Li4Mg (C2/m), +3% biaxial strain in the (001) plane by DFT (PBEsol) => unit cell dimension a 14.38 Å, b-axis length 5.079 Å, unit-cell parameter c 2.955 Å, mass per unit volume 0.820 g/cc, mean NN distance 2.911 Å, min. Li–1NN distance 2.845 Å
O4RuTa (P2_1/c), [001] axis strained uniaxially by +2.4% by DFT (PBEsol) => unit cell dimension a 4.894 Å, b-axis length 4.885 Å, unit-cell parameter c 5.083 Å, mass per unit volume 9.457 g/cc, mean NN distance 2.013 Å, min. Ta–1NN distance 2.014 Å
Hf2N5Ti3 (R-3m), -1% (0001) biaxial strain by DFT (PBE) => unit cell dimension a 3.068 Å, unit-cell parameter c 38.03 Å, mass per unit volume 9.172 g/cc, mean NN distance 2.169 Å, min. Ti–1NN distance 2.142 Å, longest Ti bond length in the first coordination shell 2.157 Å
Zr4CN3 (Cmmm), -1% uniaxial strain along [001] by DFT (PBE) => unit cell dimension a 6.567 Å, b-axis length 9.263 Å, unit-cell parameter c 3.239 Å, mass per unit volume 7.061 g/cc, mean NN distance 2.301 Å, min. Zr–1NN distance 2.295 Å
Si2CO6 (C222) by DFT (PBE) => unit cell dimension a 4.937 Å, b-axis length 8.202 Å, unit-cell parameter c 5.298 Å, mass per unit volume 2.541 g/cc, mean NN distance 1.493 Å
tetragonal CsO2 (I4/mmm), -2% biaxial strain in the (001) plane by r2SCAN meta-GGA => unit cell dimension a 4.282 Å, unit-cell parameter c 7.264 Å, mass per unit volume 4.112 g/cc, mean NN distance 1.875 Å, lattice strain perpendicular to the (001) planes 0.327 %; vs expt.: unstrained CsO2 (C11a, I4/mmm): density = 3.77 g/cm³; unstrained CsO2 (tetragonal, I4/mmm): a = 6.28 Å (powder X-ray diffraction)
Ge2HoRu2 (I4/mmm) by DFT (PBEsol) => unit cell dimension a 4.209 Å, unit-cell parameter c 9.817 Å, mass per unit volume 9.785 g/cc, mean NN distance 2.577 Å; vs expt.: a = 4.211, c = 9.801 Å (CeAl2Ga2 type)
3R-MoS2 (R3m) by PBE+D3(BJ) => unit cell dimension a 3.152 Å, unit-cell parameter c 17.96 Å, mass per unit volume 5.161 g/cc, mean NN distance 2.399 Å, min. Mo–1NN distance 2.398 Å, longest Mo bond length in the first coordination shell 2.399 Å; vs expt.: a = 3.17, c = 18.38 Å (3-layer polytype), density = 5.0098 g/cm³ (3R, single crystal)
Ni2Pt (P2/m), +0.5% (001) biaxial strain by DFT (PBEsol) => unit cell dimension a 4.420 Å, b-axis length 2.648 Å, unit-cell parameter c 6.252 Å, mass per unit volume 14.19 g/cc, mean NN distance 2.517 Å, min. Ni–1NN distance 2.505 Å
NbO4Ti (R-3m) by DFT (PBEsol) => unit cell dimension a 3.465 Å, unit-cell parameter c 16.72 Å, mass per unit volume 5.867 g/cc, mean NN distance 2.098 Å
Al5CuMoTa (P4/mmm) by r2SCAN meta-GGA => unit cell dimension a 3.786 Å, unit-cell parameter c 8.357 Å, mass per unit volume 6.589 g/cc, mean NN distance 2.677 Å, min. Ta–1NN distance 2.677 Å, longest Ta bond length in the first coordination shell 2.912 Å
GeN2OSi (Cm) by DFT (PBEsol) => unit cell dimension a 10.19 Å, b-axis length 2.984 Å, unit-cell parameter c 4.780 Å, mass per unit volume 3.723 g/cc, mean NN distance 1.704 Å, ∠(a, c) of the conventional cell 117.4 °